La₂Co₄Ge₃As in Amm2, No. 38 (using the La₂Co₄Sb₃As cell parameters) was studied in DFT (r2SCAN), where its average nearest-neighbor distance ⟨dNN⟩ equals 2.595 Å and its average nearest-neighbor distance at the 4-coordinate Ge site equals 2.404 Å.

Within optB88-vdW, Li₂Si in R-3m, No. 166 is found to have a formation energy from the elements of -0.25 eV atom⁻¹.

Within DFT-PBEsol, Ga7AlN5As3 in P3m1 is found to have an average volume per atom of 15.0 Å³ per atom.

MgPb₃S₂Se₂ in R3m, No. 160 was studied in DFT (r2SCAN), where its hole conductivity effective mass (directional harmonic mean) equals 0.197 m₀.

Within DFT (r2SCAN), Mg₂PdH₄ in I4/mmm, No. 139 is found to have a ρ_calc of 4.170 g cm⁻³, an average nearest-neighbor distance ⟨dNN⟩ of 1.827 Å, a cell parameter a of 3.124 Å, a lattice parameter c of 12.98 Å and an average nearest-neighbor distance at the 8-coordinate Mg site of 2.113 Å.

Within DFT (r2SCAN), Sc₃Rb₂CuO₆ in C2/m, No. 12 is found to have an onset of the high-absorption region (α ≥ 10/μm) of 4.144 eV, a 589 nm reflectivity of 12.94 %, a refractive index at a wavelength of 589 nm of 2.124, an imaginary part of the refractive index at 589 nm of 0.000, a refractive index at a wavelength of 193 nm of 2.022 and an imaginary part of the refractive index at 193 nm of 1.202.

Within MACE-MPA-0 (machine-learned potential), SnHg₂MgTe₄ in I-4, No. 82 is found to have a formation energy from the elements of -0.31 eV atom⁻¹.

tetragonal yttrium niobate in I4₁/a, No. 88 (+1.5% strain along [001], no Poisson relaxation) was studied in DFT (r2SCAN), where its average nearest-neighbor distance ⟨dNN⟩ equals 1.952 Å, its minimum distance from O to its nearest neighbors equals 1.873 Å and its maximum distance from O to its first-shell neighbors equals 1.873 Å.

CoInO4 in P21/c was studied in DFT (r2SCAN), where its average volume per atom equals 10.6 Å³ per atom.

NaMnCl3 in R-3 was studied in PBEsol+DMFT, where its largest screened d-shell local moment in the paramagnetic phase equals 4.880 μ_B and its largest equal-time local magnetic moment of any d shell equals 4.892 μ_B.

ZrSnTaSe₄Te₂ in Cm, No. 8 was studied in DFT (r2SCAN), where its average volume per atom equals 29.3 Å³ per atom.

tricopper arsenide (Cu₃As) in P6₃22, No. 182 was studied in DFT-PBEsol, where its frequency of the lowest Γ-point optical mode (negative values denote imaginary frequencies) equals -61.85 cm-1.

Within DFT-PBEsol, SrCaB₄C₄ in I422, No. 97 (remark: doubtful: two programs disagree under PBEsol) is found to have a phonon thermal conductivity along the c-axis at room temperature of 8.202 W/(m·K).

Within hybrid DFT (HSE06), TiTa₂Sb in P4₂/mmc, No. 131 is found to have an electronic DOS in a window of about ±0.2 eV centered on the Fermi energy of 0.828 states/eV per atom.

Within DFT-PBEsol, SnPb₃Te₄ in Pm-3m, No. 221 is found to have a transverse acoustic velocity vT in polycrystalline form of 1.882 km/s and a Debye temperature from elastic constants of 194.2 K.

Within MACE-MPA-0 (machine-learned potential), K2NiF4-type C2S in I4/mmm, No. 139 (+2% biaxial strain parallel to (100)) is found to have an average volume per atom of 11.2 Å³ per atom. Experimentally, unstrained Ca2SiO4 (P21/c) has a volume of 12.32 Å³/atom (diffraction).

Sn₂PtS₃Te₃ in P3m1, No. 156 was studied in r2SCAN+rVV10, where its formation energy from the elements equals -0.32 eV atom⁻¹.

Sr₃BAsO₃ in P6₃/mmc, No. 194 was studied in PET-OMAD-S+D3(BJ) (machine-learned potential), where its average volume per atom equals 18.5 Å³ per atom.

ZrAsSe in Immm, No. 71 was studied in MACE-MPA-0 (machine-learned potential), where its frequency of the lowest Γ-point optical mode (negative values denote imaginary frequencies) equals 94.83 cm-1.

Within DFT-PBEsol, Rb₂Cd₂F₄BrCl in I4mm, No. 107 (under 1 GPa) is found to have an average volume per atom of 22.5 Å³ per atom.

Within GLLB-SC, 3C-aluminum nitride (under 16 GPa) is found to have a computed min. direct gap of 6.980 eV. In experiments on AlN (F-43m), the smallest direct gap is 5.93 eV (film, spectroscopic ellipsometry).

Within DFT-PBEsol, W₂Ru₂CN in Imm2, No. 44 (using the Ti₂Ru₂CN cell parameters) is found to have a computed VBM–CBM gap of 0.00 eV.

FeB-type manganese monoboride was studied in optB88-vdW, where its net magnetization equals 0.92 Bohr magnetons per atom. Measurements on it find a saturation moment per atom of 0.96 μB (extrapolated to 0 K).

Within MACE-MPA-0+D3(BJ) (machine-learned potential), MgZnO₂ in R3m, No. 160 (+2.4% biaxial strain parallel to (10-10)) is found to have a strain energy Es of 7.881 meV/atom and an average in-plane stress (tensile positive) of 4.353 GPa.

Within r2SCAN+rVV10, TiCuZn in P4mm, No. 99 is found to have a formation energy from the elements of -0.10 eV atom⁻¹.

Within hybrid DFT (HSE06), magnesium germanium nitride (MgGeN₂) in R3m, No. 160 (+1% [0001] uniaxial strain) is found to have a computed min. direct gap of 1.500 eV, a strain energy Es of 1.074 meV/atom and a uniaxial stress (tension positive) of 2.986 GPa. Experimentally, MgGeN2 (Pna21) has a band gap of 4.28 eV (film, optical transmittance).

TiNbP₂ in R3m, No. 160 was studied in optPBE-vdW, where its electronic DOS in a window of about ±0.2 eV centered on the Fermi energy equals 0.698 states/eV per atom and its average Fermi velocity equals 3.273 10⁵ m/s.

Within DFT-PBEsol, cassiterite (stannic oxide) ((100) in-plane biaxial strain of -3.6%, no out-of-plane cell relaxation) is found to have a strain energy Es of 47.62 meV/atom and an average in-plane stress (tensile positive) of -17.11 GPa.

Within PET-OMat-S (machine-learned potential), In3AlNP3 in Cm is found to have a frequency of the lowest Γ-point optical mode (negative values denote imaginary frequencies) of 53.65 cm-1.

Within r2SCAN+D3(BJ), Mg₅SeTe₄ in I-4m2, No. 119 is found to have a frequency of the lowest Γ-point optical mode (negative values denote imaginary frequencies) of 40.90 cm-1, an average ε∞ of 4.867, a n∞ (orientational average) of 2.206 and a ne − no of 0.004.

Within MS0, MgIr2 in Fd-3m is found to have a computed VBM–CBM gap of 0.00 eV.

Within DFT (r2SCAN), Al₂S₂Se in I4₁md, No. 109 is found to have an average electron effective mass of 0.40 m₀.